Simulation summary

When Y₂Pt₄In₃ in P3̄m1 is calculated with HSE12, the calculated energy gap is 0.0 eV. When LaNiO₄ in P1̄ is calculated with optB88-vdW, the magnetization M is 0.1 μB per atom. We ran DFT-r2SCAN on Sc₄InY₂N₇ in R3̄m (at p = 4.5 GPa) and found that its lattice parameter along the a axis is 3.268 Å, its length of lattice vector c is 55.69 Å, its crystallographic density D_x is 5.518 g/cm3 and its average nearest-neighbor distance is 2.293 Å. We ran r2SCAN+D3(BJ) on ordered BiSbSe₁.₅Te₁.₅ in R3̄m (R3̄m configuration, 20% heteroatomic pairs) and found that its crystallographic density D_x is 6.912 g/cm3, its average nearest-neighbor distance is 2.961 Å, its lattice parameter along the a axis is 4.211 Å and its length of lattice vector c is 120.3 Å. We ran PET-OMAD-S (machine-learned potential) on Mo₃CAs in Cmcm and found that its lowest Γ-point phonon frequency excluding acoustic modes (imaginary reported as negative) is 81.98 cm^-1. We ran DFT-PBEsol on SrPtNi₄ in P6̄m2 and found that its mean atomic volume is 15 Å3/atom. When TiVWCo9 in R3m (-3.6% biaxial strain in the (11-20) plane, other dimensions held) is calculated with PET-OMat-S (machine-learned potential), the elastic strain energy is 53.06 meV atom⁻¹ and the mean in-plane stress σ_∥ (positive = tensile) is -23.12 GPa. When CoAl₂SeO₈ in Cmmm (at the lattice parameters of CoAl₂TeO₈) is calculated with DFT-HSE06, the magnetization M is 0.1 μB per atom. When Sr2UCu2S5 in C2/m is calculated with DFT (LDA), the largest single-site spin moment (m_max) is 1.718 μB. When ordered PbS₀.₅Se₀.₅ in P4mm is calculated with DFT (LDA), the mean atomic volume is 26 Å3/atom. When C₁₀H₄N₂S₂ in P2₁/c is calculated with r2SCAN+rVV10, the harmonic average of the effective mass of holes over crystal directions is 2.653 m_e. We ran SevenNet-0 (machine-learned potential) on Ru₂CuAl₄ in R3̄m and found that its elastic constant C44 is 35.93 GPa, its Poisson's ratio (Hill) is 0.375, its longitudinal acoustic velocity (polycrystalline average) is 5.716 km s⁻¹, its transverse elastic wave velocity in the polycrystal is 2.556 km s⁻¹ and its elastic Debye temperature θ_D is 356.1 K. When Hf₃Mn₃Ru₄Ir₂ in P4/mmm is calculated with DFT-r2SCAN, the crystallographic density D_x is 13.37 g/cm3, the average nearest-neighbor distance is 2.708 Å, the lattice parameter along the a axis is 4.379 Å, the length of lattice vector c is 9.644 Å and the average distance from the Mn site to its 8 nearest neighbors is 2.716 Å. When cubic magnesium dioxide is calculated with HSE12s, the calculated minimum direct energy gap is 7.224 eV. When MgO2 (Pa-3) is measured, the optical gap is 4.41 eV (nanostructure, UV-Vis absorption). When NbPdSi in Pnma (+2% uniaxial strain along [100], other dimensions held) is calculated with r2SCAN+D3(BJ)+SOC, the density of states within about 0.4 eV of the Fermi energy is 0.520 states/eV per atom, the elastic strain energy is 5.600 meV atom⁻¹ and the σ (uniaxial, tension positive) is 5.877 GPa. When Cd4MgHgSe4Te2 in Pmm2 is calculated with DFT-r2SCAN, the calculated minimum direct energy gap is 0.742 eV. When ordered In₀.₈₇₅Ga₀.₁₂₅P₀.₆₂₅As₀.₃₇₅ in P3m1 is calculated with DFT-HSE06, the calculated minimum direct energy gap is 0.891 eV. We ran rVV10 on 2H-tantalum disulphide in P6₃/mmc (ε_biax = +1% in the (0001) plane) and found that its density of states within about 0.2 eV of the Fermi energy is 0.861 states/eV per atom, its elastic strain energy is 3.220 meV atom⁻¹ and its mean in-plane stress σ_∥ (positive = tensile) is 2.417 GPa. When 2H-tungsten(IV) selenide in P6₃/mmc ([112̄0], [11̄00] shear strain component = +1.12%) is calculated with TASK (remark: doubtful), the effective mass of electrons is 0.54 m_e. We ran PBEsol+D3(BJ) on eriochalcite (H₄CuO₂Cl₂) and found that its magnetization M is 0.1 μB per atom. We ran PET-MAD-S 1.6 (machine-learned potential) on InGaAlSb₃ in I4mm (remark: without LO-TO splitting) and found that its maximum zone-center phonon frequency (no LO-TO splitting) is 267 cm^-1. When InNbPt₂ in P4/mmm is calculated with DFT-PBEsol, the mean atomic volume is 17 Å3/atom. When ordered Mg₀.₂Cd₀.₈S₀.₄Se₀.₆ in R3m is calculated with DFT-PBEsol, the mean atomic volume is 26 Å3/atom. When Cd₃SeTe₂ in I4/mmm is calculated with PET-OMAD-S (machine-learned potential) (remark: without LO-TO splitting), the maximum zone-center phonon frequency (no LO-TO splitting) is 139 cm^-1.